{"formula": "PtNi₆CuAl₈", "sg": "Pmmm", "xc": "WC", "calculated bandgap [eV]": 0.00}
{"formula": "TiTa₂Nb₂Ru₅", "sg": "P4/mmm", "case": "at 5 GPa", "xc": "DFT-LDA", "density of states N(E) averaged over approximately E_F ± 0.2 eV [states/eV per atom]": 0.896}
{"formula": "ordered Mg₀.₂₅Zn₀.₇₅O", "sg": "P3m1", "case": "+2.4% biaxial strain in the (0001) plane", "xc": "DFT-LDA", "hole effective mass (harmonic mean over directions) [m₀]": 0.772}
{"formula": "B₂AsSb", "sg": "P3m1", "case": "-2.4% biaxial strain in the (0001) plane, other dimensions held", "xc": "GW (G₀W₀@PBEsol)", "calculated direct gap E_g,dir [eV]": 2.145}
{"formula": "hexagonal close-packed Zn", "xc": "r2SCAN meta-GGA", "mean atomic volume [Å³ per atom]": 14.3, "observed": "volume = 15.21 Å³/atom (diffraction)"}
{"formula": "MgGeN₂", "sg": "P6̄m2", "xc": "DFT-LDA", "formation enthalpy [eV per atom]": 0.47}
{"formula": "ordered In₀.₅Ga₀.₅Sb", "sg": "P3m1", "xc": "DFT (PBE)", "mean atomic volume [Å³ per atom]": 33.1}
{"formula": "Pd₃AgSn", "sg": "R3m", "xc": "DFT (PBE)", "lowest optical phonon frequency at Γ (imaginary shown as negative) [cm^-1]": 37.85}
{"formula": "ordered Mg₀.₅Zn₀.₅Te₀.₂₅Se₀.₇₅", "sg": "R3m", "xc": "DFT (PBEsol)", "a [Å]": 4.157, "lattice parameter c [Å]": 41.26, "ρ [g/cm³]": 4.388, "avg. NN distance r_NN [Å]": 2.518}
{"formula": "W3MoSe8", "sg": "Imm2", "xc": "r²SCAN+rVV10", "remark": "doubtful", "conduction-band effective mass [m₀]": 0.48}
{"formula": "ordered Hf₁.₅Zr₀.₅NbN₃", "sg": "P3m1", "case": "-2% biaxial strain in the (0001) plane", "xc": "DFT (PBE)", "a [Å]": 3.132, "lattice parameter c [Å]": 15.88, "ρ [g/cm³]": 11.04, "avg. NN distance r_NN [Å]": 2.226, "distance from hafnium to the closest atom in its first coordination shell [Å]": 2.212, "longest Hf bond length in the first coordination shell [Å]": 2.261}
{"formula": "Ga₃Al₃PAs₅", "sg": "P3m1", "xc": "GFN1-xTB (tight binding)", "bulk modulus [GPa]": 63}
{"formula": "rock salt PbS", "case": "+2.4% uniaxial strain along [001], other dimensions held", "xc": "r2SCAN meta-GGA", "avg. NN distance r_NN [Å]": 2.984, "distance from lead to the closest atom in its first coordination shell [Å]": 2.984, "longest Pb bond length in the first coordination shell [Å]": 3.055}
{"formula": "PtCoB₂", "sg": "Pmn2₁", "xc": "RPBE", "density of states N(E) averaged over approximately E_F ± 0.2 eV [states/eV per atom]": 0.401}
{"formula": "CsCu₃O₂", "sg": "P3̄m1", "xc": "DFT (PBE)", "lowest optical phonon frequency at Γ (imaginary shown as negative) [cm^-1]": 32.42, "average high-frequency dielectric constant": 4.420, "directionally averaged long-wavelength refractive index": 2.102}
{"formula": "In₂AlN₂Sb", "sg": "P3m1", "xc": "PBE+D3(BJ)", "mean atomic volume [Å³ per atom]": 18.2}